Computed values

beta-silicon nitride by MACE-MPA-0+D3(BJ) (machine-learned potential) -> enthalpy of formation -1.29 eV/atom; vs experiment: formation enthalpy -828 kJ/mol, or -1.226 eV/atom (powder, 298.15 K, fluorine combustion calorimetry)
PbCdSeS (I-4m2) by PBE (remark: doubtful: it includes the strain energy of another functional's geometry) -> enthalpy of formation -0.51 eV/atom
FeSrCO2 (P4/mmm) by PBE (remark: doubtful: it includes the strain energy of another functional's geometry) -> enthalpy of formation -0.79 eV/atom
MgZnF4 (I41md) by vdW-DF-cx (remark: doubtful: it includes the strain energy of another functional's geometry) -> enthalpy of formation -2.99 eV/atom
zinc-blende indium phosphide by r2SCAN (remark: doubtful: it includes the strain energy of another functional's geometry) -> enthalpy of formation -0.39 eV/atom; vs experiment: formation enthalpy -88.7 kJ/mol, or -0.46 eV/atom (298 K)
calcium copper oxychloride (I4/mmm) by LDA -> enthalpy of formation -2.39 eV/atom
rhombohedral Bi2Te3 (R-3m), sheet, 1 layer by r²SCAN+D3(BJ) -> enthalpy of formation -0.20 eV/atom
GaCuI4 (C2/m), 2D sheet, 1 monolayer by r2SCAN (remark: doubtful: it includes the strain energy of another functional's geometry) -> enthalpy of formation -0.46 eV/atom
Ti2ZrHfO8 (Pmmm) by vdW-DF-cx (remark: doubtful: it includes the strain energy of another functional's geometry) -> enthalpy of formation -3.37 eV/atom
GST124 (R3m) by LDA -> enthalpy of formation -0.10 eV/atom; vs experiment: GeSb2Te4 (phase not stated): formation enthalpy -92 kJ/mol
Co2Ru (C2/m) by r2SCAN (remark: doubtful: it includes the strain energy of another functional's geometry) -> enthalpy of formation 0.16 eV/atom
AlGa3InPAs4 (Cm) by LDA (remark: doubtful: it includes the strain energy of another functional's geometry) -> enthalpy of formation -0.33 eV/atom